First-principles data

Compound & Space group & System & Theory & Remark & Polycrystalline P-wave velocity [km/s] & Transverse acoustic velocity v$_{T}$ in polycrystalline form [km/s] & Elastic-constant Debye temperature T$_{D}$ [K] & experimental value \\
\hline
CuAgCo$_{2}$ & P-6m2, no. 187 & - & PBEsol & - & 5.158 & 2.591 & 373.9 & - \\
L12 PdCu3 & Pm-3m & - & CHGNet 0.3.0 (machine-learned potential) & - & 4.345 & 1.767 & 254.6 & PdCu3 (disordered fcc (A1), Fm-3m): Debye temperature 323 K (calorimetric) \\
ZnCaO$_{2}$ & R-3m, no. 166 & - & PBEsol & - & 6.322 & 2.864 & 426.9 & - \\
thallium calcium chloride & Pm-3m, no. 221 & - & MACE-MPA-0 (machine-learned potential) & - & 3.228 & 1.719 & 180.8 & - \\
cubic potassium cadmium fluoride & Pm-3m, no. 221 & - & r2SCAN & - & 4.915 & 2.429 & 315.5 & - \\
spinel magnesium chromite & - & fixed MgTi$_{2}$O$_{4}$ cell & CHGNet 0.3.0 (machine-learned potential) & - & 6.787 & 3.305 & 496.3 & - \\
ZrAg5 & F-43m & - & EAM (force field) & - & 4.036 & 1.960 & 249.0 & - \\
fluorite-type cobalt disilicide & Fm-3m, no. 225 & - & GFN1-xTB (tight binding) & - & 7.029 & 3.015 & 424.1 & Debye temperature 510 K \\
PtCuSb & F-43m, no. 216 & - & SevenNet-l3i5 (machine-learned potential) & - & 3.450 & 0.597 & 76.16 & - \\
Au$_{8}$Ca$_{3}$ & Im-3m, no. 229 & - & MACE-MPA-0 (machine-learned potential) & - & 2.239 & 0.955 & 112.5 & - \\
antifluorite Mg2Ge & Fm-3m & - & SevenNet-0 (machine-learned potential) & - & 4.947 & 2.568 & 305.3 & Debye temperature 492 K (from elastic constants measured by sound velocities at 80-300 K) \\
SrWO3 & Pm-3m & - & PET-OMAD-S (machine-learned potential) & - & 5.807 & 2.663 & 384.7 & - \\
WS2 & Fd-3m & - & PET-MAD-S 1.6 (machine-learned potential) & - & 4.216 & 2.149 & 274.7 & WS2 (2M (monoclinic, 1T' layers), C2/m): Debye temperature 206.7 K (powder, calorimetric, heat capacity) \\
ordered KI$_{0.75}$Cl$_{0.25}$ & Pm-3m, no. 221 & - & PET-MAD-S 1.6+D3(BJ) (machine-learned potential) & - & 2.924 & 1.671 & 161.4 & - \\
rock salt scandium mononitride & Fm-3m, no. 225 & - & PBEsol & - & 9.957 & 6.151 & 903.2 & Debye temperature 721 K \\
L12 FePd$_{3}$ & - & - & MACE-MPA-0 (machine-learned potential) & - & 5.145 & 2.763 & 374.1 & - \\
CaCr2O4 & Imma & - & PBEsol & - & 6.302 & 3.123 & 471.6 & - \\
MnTiBa$_{2}$O$_{6}$ & Fm-3m, no. 225 & - & SevenNet-0 (machine-learned potential) & not the ground state & 5.982 & 3.517 & 496.1 & - \\
Rh$_{3}$Mo & Pm-3m, no. 221 & fixed NbRh$_{3}$ cell & MACE-MPA-0 (machine-learned potential) & - & 6.134 & 3.571 & 478.7 & - \\
Pd & Fm-3m & - & PBE & - & 4.431 & 1.943 & 263.1 & longitudinal speed of sound 4.64 km/s (cubic, 0 K), transverse speed of sound 1900 m/s (fcc), Debye temperature 283 K (calorimetric, low-temperature specific heat) \\
L12 yttrium trialuminide & Pm-3m, no. 221 & - & PET-OMat-S (machine-learned potential) & - & 6.328 & 3.900 & 476.9 & - \\
silicon-II & - & - & GFN1-xTB (tight binding) & - & 8.688 & 4.920 & 635.7 & Si (Fd-3m): longitudinal speed of sound 9.1 km/s, transverse speed of sound 5.41 km/s; Si (diamond, Fd-3m): Debye temperature 647 K (0 K) \\
OsPb & P213 & - & LDA & - & 3.376 & 1.238 & 158.3 & - \\
ZrOS & P213 & - & CHGNet 0.3.0 (machine-learned potential) & - & 5.219 & 1.732 & 232.7 & - \\